1. tetragonal HfTa3WC5 (I4mm): DFT-PBEsol lowest optical phonon at the zone centre (negative if imaginary) 89.29 cm⁻¹
2. tetragonal ScZrRuCo (P4mm): MACE-MPA-0 (machine-learned potential) (remark: without LO-TO splitting) highest zone-center phonon frequency 264 cm-1
3. monoclinic In2Ga2AsSb3 (Pm), P(Sb) (site 3 of 3), substituted fraction x = 1/12: DFT-HSE06 (remark: doubtful: it includes the strain energy of another functional's geometry) substitution energy -0.3 eV
4. monoclinic ZnCN2 (C2), As(N), substituted fraction x = 1/16: RS-DDH computed widest gap near the Fermi level 4.843 eV, computed gap between filled and empty levels 4.843 eV; vs experimental value: undoped ZnCN2 (I-42d): band gap 4.32 eV (indirect gap)